DFT results

At the r2SCAN+U level, MgNiGe$_2$O$_6$ (C2/c) shows an average volume per atom of 11 Å³ per atom.
According to DFT (r2SCAN), ordered SnTe$_{0.5}$Se$_{0.5}$ (R-3m) has an average volume per atom of 30 Å³ per atom.
According to DFT (r2SCAN), TiMoN$_2$ (Pnma) has an average volume per atom of 10 Å³ per atom.
According to r2SCAN+rVV10, LiBrO$_4$ (I-4) has an average volume per atom of 16 Å³ per atom.
At the DFT (r2SCAN) level, Cs$_2$CuMnCl$_6$ (C2/m) shows an average volume per atom of 28 Å³ per atom.
According to DFT (r2SCAN), NaInO$_2$ (R-3m) has an average volume per atom of 12 Å³ per atom.
According to r2SCAN+rVV10, NaHoCl$_4$ (P2/c) has an average volume per atom of 26 Å³ per atom.
According to DFT (r2SCAN), MgCrO4 (Cmcm) has an average volume per atom of 12 Å³ per atom. In the lab, it shows a volume of 11.78 Å³/atom (diffraction).
At the r2SCAN+rVV10 level, PtCd (P4/mmm) shows an average volume per atom of 17 Å³ per atom.
At the DFT (r2SCAN) level, rock-salt ThC (Fm-3m) shows an average volume per atom of 19 Å³ per atom.
According to r2SCAN+U, HfV3O9 (Ama2) has an average volume per atom of 19 Å³ per atom.
According to DFT (r2SCAN), NiAs-type CrSe has an average volume per atom of 19 Å³ per atom. As measured, it has a volume of 17.69 Å³/atom (diffraction).
At the DFT (r2SCAN) level, monazite TbPO$_4$ shows an average volume per atom of 11 Å³ per atom. In experiments on TbPO4 (I41/amd), the volume is 12.13 Å³/atom (diffraction).
According to r2SCAN+rVV10, YIn$_2$Sn (P4/mmm) has an average volume per atom of 25 Å³ per atom.
At the DFT (r2SCAN) level, hemimorphite (Zn$_4$Si$_2$O$_7$(OH)$_2$·H$_2$O) shows an average volume per atom of 12 Å³ per atom. Measurements on it find a volume of 11.48 Å³/atom (diffraction).
According to hybrid DFT (HSE06), BiNiO4 (I41md) has an average volume per atom of 12 Å³ per atom.
At the DFT (r2SCAN) level, Sr$_2$SiS$_4$ (P2$_1$/m) shows an average volume per atom of 25 Å³ per atom.
According to DFT (r2SCAN), Ca$_2$Al$_3$Si (R-3m) has an average volume per atom of 20 Å³ per atom.
According to DFT (r2SCAN), NiRh (P4/mmm) has an average volume per atom of 12 Å³ per atom.
At the DFT (r2SCAN) level, ThFe3Al2 (Cmmm) shows an average volume per atom of 17 Å³ per atom.
At the DFT (r2SCAN) level, Al$_8$SiO$_{14}$ (Pmc2$_1$) shows an average volume per atom of 11 Å³ per atom.
At the r2SCAN+U level, ZrV$_2$O$_6$ (Cm) shows an average volume per atom of 11 Å³ per atom.
At the r2SCAN+U+rVV10 level, LiV3O6 (P1) shows an average volume per atom of 10 Å³ per atom.
At the DFT (r2SCAN) level, beta-AgVO$_3$ (Cm) shows an average volume per atom of 12 Å³ per atom. Measurements on AgVO3 (C2/c) find a volume of 14.08 Å³/atom (diffraction).